Computed values

1. ordered WS1.5Se0.5, 2D sheet: HSE06 theoretical minimum vertical band gap 2.374 eV
2. CaF2 (space group Fm-3m): PBE theoretical minimum vertical band gap 7.356 eV [measured: smallest direct gap 11.7 eV (fluorite, single crystal, Γ15-Γ1 interband transition, above exciton peak, reflection spectra)]
3. Al4MgZnO8 (space group F-43m, no. 216), +2% equibiaxial strain in (111), other strain components zero: PBE theoretical minimum vertical band gap 3.894 eV
4. nitratine (NaNO3), (0001) plane strained biaxially by -0.75%: HSE06@PBE theoretical minimum vertical band gap 5.499 eV
5. cuprite Cu2O, (110) plane strained biaxially by +1.2%: GW (G0W0@LDA) theoretical minimum vertical band gap 1.330 eV [measured: unstrained Cu2O (Pn-3m): band gap 2.17 eV]
6. Zr3SnO8 (space group Pm-3m, no. 221): PBEsol theoretical minimum vertical band gap 0.413 eV
7. LaAgTa2O7 (space group I-4m2): PBEsol theoretical minimum vertical band gap 1.425 eV
8. rock-salt SrO: LDA theoretical minimum vertical band gap 3.272 eV [measured: smallest direct gap 5.79 eV (NaCl structure, 2 K, at X)]
9. ordered Sn0.25Si0.75 (space group R3m, no. 160), +1.5% equibiaxial strain in (0001), other strain components zero: HSE06 theoretical minimum vertical band gap 0.514 eV
10. CdIn2Se4 (space group P-42m, no. 111), [110], [001] shear strain component = +4.5%: PBEsol theoretical minimum vertical band gap 0.771 eV [measured: unstrained CdIn2Se4 (P-42m): smallest direct gap 1.72 eV (photocurrent spectral response in a photoelectrochemical cell)]
11. wurtzite CuCl (space group P63mc), +2% uniaxial strain along [1-100]: GW (G0W0@PBE) theoretical minimum vertical band gap 1.487 eV [measured: unstrained CuCl (F-43m): band gap 3.35 eV (bulk)]
12. frankdicksonite (BaF2): PBE theoretical minimum vertical band gap 6.648 eV [measured: smallest direct gap 11.0 eV (fluorite, single crystal, Γ15-Γ1 interband transition, above exciton peak, reflection spectra)]
13. Sc4Al3N7 (space group R-3m, no. 166), R-3m ordered phase, 14% dissimilar pairs: r2SCAN theoretical minimum vertical band gap 1.575 eV
14. ordered Cd0.5Zn0.5S (space group Ima2, no. 46), (100) plane strained biaxially by -4.5%: HSE06@PBE theoretical minimum vertical band gap 2.395 eV
15. ordered WS0.75Se1.25 (space group Pm, no. 6), [010], [001] shear strain component = +1.2%: r²SCANh theoretical minimum vertical band gap 1.806 eV
16. Sb6TeSe5 (space group P3m1, no. 156): HSE06 (remark: doubtful: the step to a band edge, which was taken from another method's bands, may not hold here) theoretical minimum vertical band gap 0.322 eV